Simulation summary

- LaEuAg2Cu2Ge4 (C222): r²SCAN volume 19.4 Å³ per atom
- Ba3GeO (Pm-3m): LDA (remark: without LO-TO splitting) highest zone-center phonon frequency 218 cm⁻¹
- NiSi (Pmmn): optPBE-vdW volume 11.9 Å³ per atom [experimental value: NiSi (Pnma): volume 12.10 Å³/atom (diffraction)]
- TiMnFePt (Pmmm): MACE-MPA-0 (machine-learned potential) (remark: doubtful: it relaxed to a cell whose proportions differ from the given one's by over 8%) formation energy -0.43 eV per atom
- Sr3Li2Zn2Sb4 (P-3m1): MACE-MPA-0 (machine-learned potential) formation energy -0.73 eV per atom
- TiSiO4 (I41/a), +4.5% uniaxial deformation along [110]: GW (G0W0 from r2SCAN) calculated band gap 3.91 eV
- LaScPtPdZn4 (Amm2): PET-OMat-S (machine-learned potential) lowest optical phonon at the zone centre (negative if imaginary) 57.41 cm⁻¹
- Fe2CoNi8 (C2/m): EAM (force field) lowest optical phonon at the zone centre (negative if imaginary) 128.0 cm⁻¹